Measurements on PtFe3 (Pm-3m) find an ordered moment of 2.7 μB (for Fe). Calculations on PtFe₃ (R-3m) with DFT (PBEsol) yield a density of states within about 0.2 eV of the Fermi level of 0.927 states/eV per atom, a mean Fermi velocity of 3.022 10⁵ m/s, a spin polarisation near the Fermi level of -50.90 % and a largest spin moment on one atom of 2.766 μB.
Calculations on MgYAu₂Cd₂ (P-3m1) with hybrid DFT (HSE06) yield a formation energy of -0.51 eV per atom.
In experiments on BaFeO3 (R3m) at ambient pressure, the volume is 13.08 Å³/atom (293 K, diffraction). With rSCAN, we obtain for cubic perovskite BaFeO₃ (pressure: 3 GPa) a volume of 12.0 Å³ per atom.
With B3LYP, we obtain for TiSnS₂Te₂ (C2) (in the unit cell of WSnS₂Te₂) a theoretical band gap of 1.40 eV.
With PET-OMat-S (machine-learned potential), we obtain for MoSn₃S₆Se₂ (C2/m) a formation energy of -0.36 eV per atom.
In the lab, Sb2S2Se (alloy, Pnma) shows a band gap of 1.42 eV (film, optical transmission). Calculations on Sb₂S₂Se (R-3m) (pressure: 4.5 GPa) with HSE12 yield a theoretical smallest direct gap of 0.576 eV.
With r2SCAN+rVV10, we obtain for stannite-type Cu₂CdGeTe₄ a volume of 28.2 Å³ per atom.
Calculations on AlSnTe₃ (P-31m) with rVV10 yield a bulk modulus of 27 GPa.